Computed values

PBEsol run on Bi_4 on β-Mo2N-structured tetragonal W2N(001), bare surface, minimum-energy configuration found, non-reacted with the surface (remark: the same calculation in r2SCAN+rVV10 missed its lab check; the surface is metastable, as it has a lower form) finished: energy gain per atom on clustering of isolated adatoms (positive if clustering is favourable) = -0.54 eV, E_(N−1) + E1 − EN (adsorbed clusters and isolated adatom) = -0.47 eV, average binding energy per atom of the supported cluster, free-atom reference (positive = bound) = 4.26 eV
TASK on r2SCAN geometries run on hexagonal ZnO (P63mc) with Br substituting for 6.25% of the O atoms (2.6×10²¹ cm⁻³), periodically doped with neutral impurities, r2SCAN cell parameters from before doping, excluding SOC (remark: the same calculation in HSE06 missed its lab check) finished: rigid-band optical mass m*_opt along c of the undoped crystal at matched electron density = 0.545 m₀, conductivity effective mass perpendicular to c (pristine host, rigid-band model, same electron density) = 0.567 m₀
r2SCAN run on CaPdPb [Pnma, #62], lattice parameters b < a < c finished: cell length a = 7.373 Å, unit cell dimension b = 4.727 Å, lattice constant c = 8.198 Å [measured: a = 7.306, b = 4.658, c = 8.226 Å (powder X-ray diffraction, on the paper's own axes)]
r2SCAN+rVV10 run on Ru (0001), bare, reaction Ru(EtCp)(NC4H4) → Ru(EtCp)* + NC4H4* (Ru(EtCp)(NC4H4) = (ethylcyclopentadienyl)(pyrrolyl)ruthenium) at a full inhibitor layer of butanethiol (bound by BuSH → C4H9S* + ½ H2; 5.7 per nm²), 1.57 nm² of surface per supercell (remark: not checked against measurements; from a constrained structure, not a true saddle; the inhibitors move aside, over an unknown barrier) finished: transition-state level, with the zero of energy at the separated reactants = 5.23 eV, transition-state energy relative to the adsorbed state = 5.74 eV, change in transition-state energy on inhibition, inhibited minus uninhibited, most favourable site on each surface = 8.82 eV
r2SCAN-D4//ωB97X-D3(BJ) run on reaction CFBrI(g) → CBrI(g) + F(g) (remark: not checked against measurements) finished: energy required to break the bond at T = 0 K = 4.44 eV
PBEsol ΔSCF on r2SCAN+rVV10 geometries run on α-cristobalite SiO2(101) slab with single (Q3) silanols at a coverage of 4.9 nm⁻², O atom (in C6H19BHfN3O2; bonded to B and Hf; accepting an H bond from O) of the adsorbed product of the step B-O-H* + Hf(NMe2)4 → B-O-Hf(NMe2)3* + HNMe2 (earlier: BCl3 binds at O-H and loses Cl as HCl, then H2O replaces the grafted group's Cl with OH, releasing HCl (twice)), at a coverage of 0.61/nm² (remark: not checked against measurements; the product may have lower forms) finished: O 1s binding energy shift relative to O bonded to 2 H in gas-phase H2O = -3.02 eV
r2SCAN+rVV10 run on Gd,Ge-codoped m-ZrO2 (P21/c), 6.25% Gd and 3.12% Ge per cation site, compensating V_O on 1.56% of O sites, fully relaxed, single Zr29Gd2GeO63 SQS finished: effective coordination number of O = 3.3, average bond distance of O to its bonded neighbors = 2.130 Å
PBEsol on r2SCAN geometries run on TaN [P-6m2, #187], vacancy-mediated Ru diffusion, substituting for Ta, as a complex with a vacant Ta site (remark: not checked against measurements; activation energies built on it missed their lab check) finished: Em in the (001) plane = 3.86 eV, upper-bound activation energy for migration in three dimensions = 4.75 eV, highest transition-state energy among the impurity hops, referenced to the ground-state impurity–vacancy complex = 3.46 eV